Computed values

Q: What does HSE06 hybrid DFT give for a neutral Be vacancy (next to 2 S and 2 Se) in monoclinic Be2Zn3SSe4 [#8] (calculated in a cell of 30 atoms) (remark: doubtful: the moment doesn't fit the electron count, so bands are partly filled on this k-mesh)?
A: The calculated max. energy gap near EF is 3.054 eV, the calculated electronic gap between occupied and empty levels is 0.000 eV, the M_tot per cell is 1.25 μB and the largest on-site spin moment is 0.327 μB.

Task: estimate the DFT-LDA result for the (110) facet of cubic VRuCoGa [#216] (film 8.2 angstroms in thickness).
Answer: electron work function 4.93 eV

Q: What does HSE06 hybrid DFT give for tetragonal In2AsSb [#129]?
A: The calculated bandgap is 0.00 eV.
As measured, InAs0.50Sb0.50 (alloy, zinc blende, F-43m) has a band gap of 0.11 eV (film, 5 K, magneto-infrared transmission).

Q: What does DFT (PBEsol) give for orthorhombic Co4Ni3 [#71]?
A: The net magnetization is 1.22 μ_B/atom.

Task: estimate the HISS result for a (100)-oriented film of CsCdAs (thickness: approx. 9 Å, indexing: ordered cell).
Answer: calculated bandgap 1.14 eV

Task: estimate the rVV10 result for P at the S position (next to 3 Bi) in monoclinic Bi3SbS3Te3 [#8] (site fraction 1/9) (remark: doubtful).
Answer: M_tot per cell 0.451 μB and largest on-site spin moment 0.048 μB

Q: What does HISS give for the (001) surface of Li2Cu2TiS4 [I-42m] (22.5 Å film)?
A: The VBM depth below vacuum is 4.81 eV.

Q: What does HISS+SOC give for the (0001) facet of hexagonal K3Bi [#194] (film 16.3 angstroms in thickness)?
A: The E_vac − E_CBM is 1.97 eV.

Task: estimate the DFT (PBEsol) result for the (100) facet of tetragonal MnCoSn4 [#97] (film 6.4 angstroms in thickness).
Answer: surface energy σ 0.97 J/m^2

Q: What does r2SCAN meta-GGA give for a neutral S vacancy (site 1 of 8) in a sheet of PtSnNb2S8 (36-atom supercell, elemental reference states)?
A: The formation energy E_f is 1.69 eV.

Task: estimate the DFT (PBEsol) result for orthorhombic Hf2WIrO8 [#35].
Answer: density of electronic states g(E) within roughly 0.4 eV on either side of the Fermi level 0.176 states/eV per atom

Q: What does PET-OMAD-S (machine-learned potential) give for orthorhombic Hf2TaMoSi2 [#31]?
A: The volume is 16.7 Å³ per atom.